{"compound": "MnCr₂Co₃", "space_group": "#12", "system": "on the lattice of MnPt2Co3", "method": "DFT-HSE06", "net moment [μB/atom]": 2.8}
{"compound": "UAuCu₄", "space_group": "#216", "method": "DFT (LDA)", "net moment [μB/atom]": 0.2}
{"compound": "L12 PuAl₃", "method": "DFT-r2SCAN", "remark": "not the ground state", "net moment [μB/atom]": 1.4}
{"compound": "Mn₂AlPt", "space_group": "#123", "method": "DFT (LDA)", "remark": "not the ground state", "net moment [μB/atom]": 1.1}
{"compound": "beta-Mn2V2O7", "space_group": "C2/m", "system": "-2.4% biaxial strain in the (001) plane, other dimensions held", "method": "DFT-HSE06", "net moment [μB/atom]": 0.9}
{"compound": "MnFeZn4", "space_group": "Immm", "system": "+1.12% shear strain between [100] and [001]", "method": "HISS", "net moment [μB/atom]": 1.1}
{"compound": "MnPbSb₂O₈", "space_group": "#65", "system": "on the lattice of MnSnSb2O8", "method": "r2SCAN+rVV10", "net moment [μB/atom]": 0.4}
{"compound": "GdSc₂ZnN", "space_group": "#123", "system": "at 7.5 GPa", "method": "LDA+U", "net moment [μB/atom]": 1.5}
{"compound": "Zr₄CrCN₄", "space_group": "#107", "method": "DFT-PBEsol", "remark": "doubtful", "net moment [μB/atom]": 0.3}
{"compound": "CrVF₆", "space_group": "#148", "method": "DFT-PBEsol", "net moment [μB/atom]": 0.6}
{"compound": "NpNi₂Ge₂", "space_group": "#123", "system": "+1.5% uniaxial strain along [001], other dimensions held", "method": "DFT-PBEsol", "net moment [μB/atom]": 0.0}
{"compound": "UFeS3", "space_group": "Cmcm", "system": "+2.4% uniaxial strain along [001]", "method": "DFT-PBEsol", "net moment [μB/atom]": 0.4}
{"compound": "U₂RuGa₈", "space_group": "#123", "method": "DFT (LDA)", "remark": "not the ground state; doubtful", "net moment [μB/atom]": 0.2}
{"compound": "Ca₂CoZnO₂S₂", "space_group": "#156", "method": "optB88-vdW", "net moment [μB/atom]": 0.4}
{"compound": "UPtSn", "space_group": "P-62m", "system": "+1.5% uniaxial strain along [1-100]", "method": "DFT-HSE06", "net moment [μB/atom]": 1.0}
{"compound": "CrHgO2", "space_group": "R-3m", "system": "spins parallel", "method": "DFT-PBEsol", "net moment [μB/atom]": 0.6}
{"compound": "Ba₃FeNb₂O₉", "space_group": "#164", "method": "DFT-PBEsol", "net moment [μB/atom]": 0.3}
{"compound": "SmAgAuGa2", "space_group": "P4/nmm", "method": "DFT-PBEsol", "net moment [μB/atom]": 1.2}
{"compound": "YMn₂O₆", "space_group": "#162", "method": "DFT (LDA)", "net moment [μB/atom]": 0.6}
{"compound": "pyrochlore Lu2V2O7", "space_group": "Fd-3m", "system": "spins ferromagnetic", "method": "DFT-r2SCAN", "net moment [μB/atom]": 0.2, "experiment": "Lu2V2O7 (Fd-3m): net moment = 0.176 μB/atom (at 5 K, by magnetisation measurements, on a polycrystal)"}
{"compound": "copper molybdate-III", "space_group": "#2", "method": "DFT-PBEsol", "net moment [μB/atom]": 0.0}
{"compound": "C₁₀H₁₄FeN₄O₁₂", "space_group": "#2", "system": "at 8 GPa", "method": "DFT-HSE06", "net moment [μB/atom]": 0.1}
{"compound": "Tl₂LiMnH₆", "space_group": "#164", "system": "on the lattice of Cs2LiMnH6", "method": "r2SCAN+rVV10", "net moment [μB/atom]": 0.2}
{"compound": "rutile molybdenum dioxide", "system": "+1.5% biaxial strain in the (110) plane", "method": "AM05", "net moment [μB/atom]": 0.6}
{"compound": "vanadium ditelluride (VTe₂)", "space_group": "#186", "method": "rev-vdW-DF2", "net moment [μB/atom]": 0.3}
{"compound": "D019 Fe3Ga", "space_group": "P63/mmc", "system": "-3% biaxial strain in the (0001) plane, other dimensions held", "method": "DFT-r2SCAN", "net moment [μB/atom]": 1.7}
{"compound": "IrMn₃Ag₂", "space_group": "#6", "system": "-1% biaxial strain in the (001) plane", "method": "DFT-r2SCAN", "net moment [μB/atom]": 0.7}
{"compound": "CuAs2O4", "space_group": "P42/mbc", "system": "-0.75% biaxial strain in the (110) plane", "method": "r2SCAN+D3(BJ)", "net moment [μB/atom]": 0.1, "experiment": "unstrained CuAs2O4 (tetragonal trippkeite (schafarzikite type), P42/mbc): saturation moment per atom = 0.15 μB (1.85 K, SQUID magnetization)"}
{"compound": "Ti2Mo2AgCu5", "space_group": "P4mm", "method": "r2SCAN+rVV10", "net moment [μB/atom]": 0.1}
{"compound": "RhMnSe₄", "space_group": "#12", "method": "r2SCAN+rVV10", "net moment [μB/atom]": 0.5}
{"compound": "VSe", "space_group": "P63/mmc", "method": "HISS", "remark": "not the ground state", "net moment [μB/atom]": 1.5}
{"compound": "Co7In", "space_group": "Fm-3m", "system": "at 5 GPa", "method": "DFT-r2SCAN", "net moment [μB/atom]": 1.5}